Calculations on GaAlN2 (P3m1) with r2SCAN meta-GGA (remark: without LO-TO splitting) yield an ω_max(Γ) of 720 cm^-1.
With r2SCAN meta-GGA, we obtain for SrGaPO (P63mc, hexagonal) (remark: without LO-TO splitting) an ω_max(Γ) of 656 cm^-1.
Calculations on rock-salt barium sulfide with r2SCAN+rVV10 (remark: without LO-TO splitting) yield an ω_max(Γ) of 152 cm^-1. In the lab, it shows a highest zone-centre phonon of 150 cm⁻¹ (infrared reflection TO mode).
With r2SCAN meta-GGA, we obtain for promethium oxide (P-3m1, trigonal) (remark: without LO-TO splitting) an ω_max(Γ) of 473 cm^-1.
With r2SCAN meta-GGA, we obtain for Y3Mg2Sb3O14 (R-3m, rhombohedral) (remark: has imaginary modes; without LO-TO splitting) an ω_max(Γ) of 815 cm^-1.
Calculations on cesium hexafluoroiridate(IV) (P-3m1, trigonal) with r2SCAN meta-GGA (remark: without LO-TO splitting) yield an ω_max(Γ) of 592 cm^-1.
With r2SCAN meta-GGA, we obtain for BaY2MnS5 (I4/mcm, tetragonal) (remark: without LO-TO splitting) an ω_max(Γ) of 398 cm^-1.
Calculations on triplite-type Co2(PO4)F (C2/c) with r2SCAN+U (remark: has imaginary modes; without LO-TO splitting) yield an ω_max(Γ) of 1121 cm^-1.